Calculated properties

Calculations on zinc-blende HgTe (+1.2% biaxial strain parallel to (001)) with SOGGA yield an energy relative to the unstrained cell of 1.062 meV/atom and a mean in-plane stress, positive in tension of 0.434 GPa.
With PET-OMat-S (machine-learned potential), we obtain for trigonal CrN$_3$TiW (P3m1, #156) (remark: without LO-TO splitting) a highest zone-center phonon frequency of 611 cm-1.
With DFT-LDA, we obtain for cubic Ga$_4$Mn (Im-3m, #229) (under 8 GPa pressure) a net magnetic moment of 0.0 μB/atom.
Calculations on tetragonal AgNb$_3$Ru$_4$ (I4/mmm, #139) (lattice fixed to that of Nb$_3$Ru$_4$Cu) with WC yield a calculated band gap of 0.0 eV.
With DFT (PBEsol), we obtain for RbScO2 (P63/mmc) (remark: without LO-TO splitting) a highest zone-center phonon frequency of 584 cm-1.
Calculations on orthorhombic CNbV$_2$ (Cmcm, #63) with r2SCAN meta-GGA yield a density of states within about 0.2 eV of the Fermi level of 0.452 states/eV per atom.
With r²SCAN+rVV10, we obtain for trigonal HgMgS$_2$ (P3m1, #156) (remark: doubtful: it includes the strain energy of another functional's geometry) a formation energy of -0.9 eV/atom.
Calculations on trigonal Be$_3$Mg$_3$S$_5$Te (P3m1, #156) with HSE06 hybrid DFT yield a volume of 20 Å³/atom.
Calculations on tetragonal In$_2$Pd (I4/mcm, #140) with mBEEF (remark: doubtful: it includes the strain energy of another functional's geometry) yield a formation energy of -0.5 eV/atom.
With PET-OMat-S (machine-learned potential), we obtain for tetragonal Hf$_4$RhZr (P4/mmm, #123) a shear modulus (Hill average) of 44.20 GPa, a Young's modulus (Hill average) of 116.6 GPa, an elastic constant C11 of 172.0 GPa, an elastic constant C12 of 74.77 GPa, an elastic constant C13 of 87.67 GPa and an elastic constant C33 of 129.7 GPa.
With r2SCAN meta-GGA, we obtain for trigonal CsGeIO$_6$ (P312, #149) (remark: without LO-TO splitting) a highest zone-center phonon frequency of 710 cm-1.
Calculations on SnGe8C (R3m) with PET-OMAD-S (machine-learned potential) yield a volume of 22 Å³/atom.
Calculations on tetragonal Cs$_2$I$_6$Po (I4/m, #87) (+1.5% biaxial strain parallel to (001)) with r2SCAN meta-GGA yield a lattice constant a of 8.600 Å, a lattice constant c of 11.84 Å, a density of 4.690 g/cm³, a mean distance to the nearest neighbour of 3.285 Å, a shortest distance from Po to its first shell of neighbours of 3.008 Å and a longest distance from Po to its first shell of neighbours of 3.015 Å.
With r2SCAN meta-GGA, we obtain for orthorhombic C$_4$HfNb$_2$Ta (Pmm2, #25) a volume of 11 Å³/atom.
With HSE06 hybrid DFT, we obtain for orthorhombic AuLaTe$_2$ (Pnnm, #58) a calculated smallest direct gap of 2.176 eV.
Calculations on cubic InPdPtSc (F-43m, #216) (-3.6% biaxial strain parallel to (111)) with MACE-MPA-0 (machine-learned potential) (remark: without LO-TO splitting) yield a highest zone-center phonon frequency of 217 cm-1.
Calculations on FeSi-type MnSi (+2.25% (001) biaxial strain, out-of-plane dimension fixed) with r2SCAN meta-GGA yield a net magnetic moment of 1.0 μB/atom. When unstrained MnSi (P213) is measured, the saturation moment per atom is 0.2 μB (below Curie temperature).
With r2SCAN meta-GGA, we obtain for CrB-type VB (Cmcm) a volume of 9 Å³/atom. Experiment gives it a volume of 9.16 Å³/atom (295 K, diffraction).
With DFT (PBEsol), we obtain for tetragonal Al$_4$FeRu$_3$ (P4/mmm, #123) (lattice fixed to that of FeNi$_3$Al$_4$) a lowest optical phonon at the zone centre (negative if imaginary) of 124.6 cm⁻¹.
Calculations on HfCu4Al3 (P4/mmm) with HISS yield a calculated band gap of 0.0 eV.
Calculations on orthorhombic GeIn$_4$S$_2$SiTe$_4$ (Amm2, #38) with PET-OMAD-S (machine-learned potential) (remark: doubtful: the cell and its end members may not have kept one structure) yield an energy of mixing from In2GeSTe2 and In2SiSTe2 in the I4mm structure of 2.895 meV/atom.
With PET-OMat-S (machine-learned potential), we obtain for orthorhombic As$_5$GaIn$_4$ (Imm2, #44) a formation energy of -0.2 eV/atom.
With AK13, we obtain for tetragonal I$_4$Rb$_2$Se (I4/mmm, #139) a mean electron effective mass of 1.04 m_e.
Calculations on orthorhombic AgBa$_6$Pt (Amm2, #38) (lattice fixed to that of Ca$_6$PtAg) with DFT (PBEsol) yield a density of states within about 0.2 eV of the Fermi level of 0.991 states/eV per atom.